Na$_8$Ti$_3$SnO$_{12}$ (space group C2, monoclinic) by r2SCAN+D3(BJ) → calculated energy gap 3.49 eV
W$_2$S$_3$Te (space group Pmc2$_1$, orthorhombic), -1.2% axial strain in the [100] direction by HSE06@PBE → calculated energy gap 1.21 eV
CdZn3Se3Te (space group Pmm2), +1.8% shear strain between [010] and [100] by PBE0@PBE → calculated energy gap 2.31 eV
3C-SiC (space group F-43m), +3% biaxial strain in the (110) plane by DFT (PBEsol) → calculated energy gap 1.01 eV; vs experiment: unstrained SiC (beta, F-43m): band gap 2.4 eV
TaCo$_3$ (space group R$\bar{3}$m, rhombohedral), pressurized to 15 GPa by DFT (PBEsol) → calculated energy gap 0.00 eV
Sc$_4$AlN$_5$ (space group R$\bar{3}$m, rhombohedral), (0001) biaxial strain, ε = +1% by DFT (LDA) → calculated energy gap 0.00 eV
LaKO$_2$ (space group P6$_3$/mmc, hexagonal) by HSE06@PBE → calculated energy gap 2.55 eV
TaRuO$_4$ (space group Pmmm, orthorhombic) by DFT (PBEsol) → calculated energy gap 0.00 eV
wurtzite InAs (space group P63mc), +2.4% biaxial strain in the (11-20) plane, other dimensions held by hybrid DFT (HSE06) (remark: doubtful: the step to a band edge, which was taken from another method's bands, may not hold here) → calculated energy gap 0.00 eV; vs experiment: InAs (wurtzite, P63mc): band gap 0.48 eV (nanostructure, 10 K, polarized photocurrent spectroscopy)
Ba$_2$SrZr$_2$SnO$_9$ (space group P3m1, trigonal), pressurized to 16 GPa by DFT (PBEsol) → calculated energy gap 4.06 eV
HfZr$_4$N$_5$ (space group I4/m, tetragonal), +3.6% (100) biaxial strain, out-of-plane dimension fixed by revPBE → calculated energy gap 0.00 eV
SnPbO$_2$ (space group Cmc2$_1$, orthorhombic) by DFT (LDA) → calculated energy gap 1.38 eV
Rb4Si2GeCS2 (space group Cm), +0.8% uniaxial strain along [100] by DFT (PBE) → calculated energy gap 1.07 eV
MgZnO$_2$ (space group C2/m, monoclinic) by r2SCANh → calculated energy gap 3.87 eV; vs experiment: Mg0.5Zn0.5O (alloy): band gap 4.5 eV (film)
MgZn$_2$Se$_3$ (space group P3m1, trigonal) by DFT (PBEsol) → calculated energy gap 1.44 eV
Li$_6$O$_2$ClBr (space group P4/mmm, tetragonal) by HSE06@PBE → calculated energy gap 6.17 eV
InS (space group I4/mcm, tetragonal) by DFT (PBE) → calculated energy gap 0.34 eV; vs experiment: InS (β, orthorhombic, Pnnm): band gap 2.07 eV (indirect)
GeZrO$_4$ (space group P$\bar{4}$m2, tetragonal) by PBE0@PBE → calculated energy gap 3.26 eV
InGaN$_2$ (space group P3m1, trigonal), (0001) biaxial strain, ε = -2% by PBE+D3(BJ) → calculated energy gap 0.33 eV; vs experiment: In0.5Ga0.5N (alloy, wurtzite, P63mc): band gap 1.75 eV (film, 295 K, optical absorption)
Sb$_2$SSeI$_2$, sheet, in-plane strain: -3%, biaxial by r2SCAN+D3(BJ) → calculated energy gap 1.97 eV
SnWO5 (space group Pmn21), +3% uniaxial strain along [100] by HSE06@PBE → calculated energy gap 2.52 eV
cubic CdSe (space group F$\bar{4}$3m, cubic) by GW (G0W0@PBE) → calculated energy gap 1.16 eV; vs experiment: band gap 1.7 eV (sphalerite, 300 K, direct)
GeSiN$_2$O (space group Cc, monoclinic) by GW (G0W0@PBE) → calculated energy gap 5.75 eV
B$_4$Si (space group R$\bar{3}$m, rhombohedral) by DFT (LDA) → calculated energy gap 0.00 eV
Al$_4$P$_2$AsSb (space group P$\bar{4}$2m, tetragonal), -3.6% axial strain along [110] at fixed cross-section by B3PW91 → calculated energy gap 1.38 eV
SrSnSe$_2$ (space group R$\bar{3}$m, rhombohedral) by PBE0@PBE → calculated energy gap 2.25 eV
GaAlN$_2$ (space group P3m1, trigonal), (11$\bar{2}$0) biaxial strain, ε = -0.75% by DFT (r2SCAN) → calculated energy gap 3.44 eV
CdZnTe2 (space group P-4m2), -1.6% uniaxial strain along [001] by MS2 → calculated energy gap 1.21 eV
FeCoPt (space group C2/m, monoclinic) by DFT (LDA) → calculated energy gap 0.00 eV
SnSi$_2$Ge$_3$ (space group I$\bar{4}$m2, tetragonal), (001) biaxial strain, ε = +1% by hybrid DFT (HSE06) → calculated energy gap 0.78 eV
rhombohedral HfNbO4 (space group R-3m), uniaxially strained by +3.6% along [0001] by DFT (r2SCAN) → calculated energy gap 0.00 eV
tausonite (SrTiO$_3$), -3% (111) biaxial strain, out-of-plane dimension fixed by GW (G0W0@PBE) → calculated energy gap 3.42 eV; vs experiment: unstrained SrTiO3 (Pm-3m): band gap 3.2 eV (298 K)